r2SCAN+rVV10 run on ScVC2 (space group R-3m), +1.5% (0001) biaxial strain, out-of-plane dimension fixed finished: electronic DOS in a window of about ±0.2 eV centered on the Fermi energy = 0.199 states/eV per atom, Fermi-surface average of v_F = 4.364 10⁵ m/s
r2SCAN+rVV10 run on Ge3C (space group P-3m1) (remark: doubtful) finished: electronic DOS in a window of about ±0.2 eV centered on the Fermi energy = 0.054 states/eV per atom
DFT (PBE) run on ZrTi2O (space group Cmmm), applied [001]–[100] shear of +5.4% finished: electronic DOS in a window of about ±0.2 eV centered on the Fermi energy = 0.768 states/eV per atom, strain energy per atom = 7.139 meV atom⁻¹, shear component of the stress tensor = 2.625 GPa
optB86b-vdW run on BaSrFeBiO6 (space group F-43m), pressurized to 4 GPa (remark: not the ground state; doubtful) finished: electronic DOS in a window of about ±0.2 eV centered on the Fermi energy = 0.221 states/eV per atom, spin polarisation in the vicinity of the Fermi level = -81.49 %
DFT-LDA run on Nb2W3C2N3 (space group Pm), +3% biaxial strain parallel to (010) finished: electronic DOS in a window of about ±0.2 eV centered on the Fermi energy = 0.166 states/eV per atom, half-trace of the in-plane stress tensor (compression negative) = 22.76 GPa
DFT-LDA run on CrCoI4 (space group Cmmm), pressurized to 2 GPa finished: electronic DOS in a window of about ±0.2 eV centered on the Fermi energy = 0.891 states/eV per atom, spin polarisation in the vicinity of the Fermi level = 86.69 %, largest local spin magnetic moment μ_spin = 3.124 Bohr magnetons
PBE+D4 run on GaAl (space group R-3m), -1% biaxial strain parallel to (0001) finished: electronic DOS in a window of about ±0.2 eV centered on the Fermi energy = 0.391 states/eV per atom, Fermi-surface average of v_F = 14.17 10⁵ m/s
PBE+rVV10L run on Ta2Nb3CN4 (space group Cm) finished: electronic DOS in a window of about ±0.2 eV centered on the Fermi energy = 0.324 states/eV per atom
DFT (PBE) run on PtPd2Ni3Si3 (space group Amm2), applied [010]–[001] shear of +3.38% finished: electronic DOS in a window of about ±0.2 eV centered on the Fermi energy = 0.251 states/eV per atom, strain energy per atom = 2.716 meV atom⁻¹, shear component of the stress tensor = 2.048 GPa
r2SCAN meta-GGA run on Ag3In4 (space group I4/mmm), +0.75% uniaxial strain along [001] finished: electronic DOS in a window of about ±0.2 eV centered on the Fermi energy = 0.344 states/eV per atom, strain energy per atom = 0.112 meV atom⁻¹, uniaxial normal stress (compression negative) = 0.134 GPa
DFT-LDA run on CoPt2Ni (space group P3m1) finished: electronic DOS in a window of about ±0.2 eV centered on the Fermi energy = 1.197 states/eV per atom, Fermi-surface average of v_F = 3.139 10⁵ m/s, spin polarisation in the vicinity of the Fermi level = -64.76 %, largest local spin magnetic moment μ_spin = 1.900 Bohr magnetons
DFT (PBEsol) run on TiTaSi4 (space group F222), +4.5% uniaxial strain along [100], other dimensions held finished: electronic DOS in a window of about ±0.2 eV centered on the Fermi energy = 0.263 states/eV per atom, strain energy per atom = 30.70 meV atom⁻¹, uniaxial normal stress (compression negative) = 14.69 GPa
SCAN run on GeInSbS4 (space group I-4m2) (remark: doubtful) finished: electronic DOS in a window of about ±0.2 eV centered on the Fermi energy = 0.081 states/eV per atom
PW91 run on full-Heusler MnRh2Sn finished: electronic DOS in a window of about ±0.2 eV centered on the Fermi energy = 0.499 states/eV per atom, Fermi-surface average of v_F = 4.201 10⁵ m/s, spin polarisation in the vicinity of the Fermi level = 10.21 %, largest local spin magnetic moment μ_spin = 3.707 Bohr magnetons
r2SCAN+D3(BJ) run on LiNbNCl (space group P-6m2), +0.8% biaxial strain in the (0001) plane finished: electronic DOS in a window of about ±0.2 eV centered on the Fermi energy = 0.505 states/eV per atom, strain energy per atom = 1.863 meV atom⁻¹, half-trace of the in-plane stress tensor (compression negative) = 2.931 GPa
DFT (PBEsol) run on Hf2V2CN3 (space group C2/m), +1% biaxial strain parallel to (100) finished: electronic DOS in a window of about ±0.2 eV centered on the Fermi energy = 0.515 states/eV per atom, strain energy per atom = 3.389 meV atom⁻¹, half-trace of the in-plane stress tensor (compression negative) = 5.191 GPa
DFT (PBE) run on Pt6InBi (space group P4/mmm), +1.5% axial strain along [001] at fixed cross-section finished: electronic DOS in a window of about ±0.2 eV centered on the Fermi energy = 0.445 states/eV per atom, strain energy per atom = 2.606 meV atom⁻¹, uniaxial normal stress (compression negative) = 3.224 GPa
DFT-LDA run on V (space group Im-3m) finished: electronic DOS in a window of about ±0.2 eV centered on the Fermi energy = 1.654 states/eV per atom, Fermi-surface average of v_F = 4.257 10⁵ m/s, G_H = 26.45 GPa, Hill-averaged Young's modulus = 76.10 GPa, elastic tensor component C11 = 315.2 GPa, elastic tensor component C12 = 153.0 GPa; vs experiment: shear modulus = 47.1 GPa, Young's modulus = 127.6 GPa (A2), C11 = 228 GPa (single crystal), C12 = 119 GPa (bcc)
DFT-LDA run on SnCdSeTe (space group Pm), at the lattice parameters of SnGeSeTe finished: electronic DOS in a window of about ±0.2 eV centered on the Fermi energy = 0.167 states/eV per atom, Fermi-surface average of v_F = 6.978 10⁵ m/s
WC run on HfSi3C2Ge2 (space group P3m1) finished: electronic DOS in a window of about ±0.2 eV centered on the Fermi energy = 0.310 states/eV per atom
DFT (PBEsol) run on Ag3Al3AuSb (space group Pmm2) finished: electronic DOS in a window of about ±0.2 eV centered on the Fermi energy = 0.347 states/eV per atom
r2SCAN meta-GGA run on Ca2N (space group R-3m), at the lattice parameters of Sr2N finished: electronic DOS in a window of about ±0.2 eV centered on the Fermi energy = 0.267 states/eV per atom, Fermi-surface average of v_F = 5.403 10⁵ m/s
DFT (PBEsol) run on CoRuNi2Ge4 (space group Pm), +2.4% axial strain along [010] at fixed cross-section finished: electronic DOS in a window of about ±0.2 eV centered on the Fermi energy = 0.393 states/eV per atom, strain energy per atom = 4.115 meV atom⁻¹, uniaxial normal stress (compression negative) = 4.221 GPa
r2SCAN+SOC run on NbMoAl6 (space group P4/mmm), pressurized to 16 GPa finished: electronic DOS in a window of about ±0.2 eV centered on the Fermi energy = 0.364 states/eV per atom
SCAN run on Hf3Nb3C4 (space group P3m1), at 12 GPa finished: electronic DOS in a window of about ±0.2 eV centered on the Fermi energy = 0.517 states/eV per atom
revPBE run on CrNiAs (space group P-62m), applied [11-20]–[1-100] shear of +4.5% finished: electronic DOS in a window of about ±0.2 eV centered on the Fermi energy = 0.363 states/eV per atom, spin polarisation in the vicinity of the Fermi level = 13.94 %, largest local spin magnetic moment μ_spin = 3.408 Bohr magnetons, strain energy per atom = 5.204 meV atom⁻¹, shear component of the stress tensor = 2.607 GPa; vs experiment: unstrained CrNiAs (P-62m): ordered moment = 1.25 μB (powder, for Cr, neutron diffraction)
DFT (PBE) run on In5PSb4 (space group R3m), ε_[0001] = -0.75%, uniaxial (remark: doubtful) finished: electronic DOS in a window of about ±0.2 eV centered on the Fermi energy = 0.047 states/eV per atom
r2SCAN meta-GGA run on AsSb3 (space group Cm), -0.5% biaxial strain in the (100) plane (remark: doubtful) finished: electronic DOS in a window of about ±0.2 eV centered on the Fermi energy = 0.064 states/eV per atom
DFT (PBE) run on FeZnPBr (space group Pm), +1.6% biaxial strain in the (100) plane finished: electronic DOS in a window of about ±0.2 eV centered on the Fermi energy = 0.659 states/eV per atom, largest local spin magnetic moment μ_spin = 2.713 Bohr magnetons, strain energy per atom = 2.021 meV atom⁻¹, half-trace of the in-plane stress tensor (compression negative) = 1.100 GPa
DFT-LDA run on TaMoB4 (space group Pmmm) finished: electronic DOS in a window of about ±0.2 eV centered on the Fermi energy = 0.379 states/eV per atom
DFT (PBEsol) run on ZrW2MoN4 (space group P2/m), ε_[100] = -0.8%, uniaxial (remark: doubtful: the k-mesh, or the interpolation on it, may be too coarse) finished: electronic DOS in a window of about ±0.2 eV centered on the Fermi energy = 0.406 states/eV per atom
r2SCAN meta-GGA run on TaWMo2 (space group P2/m) finished: electronic DOS in a window of about ±0.2 eV centered on the Fermi energy = 0.377 states/eV per atom, Fermi-surface average of v_F = 7.743 10⁵ m/s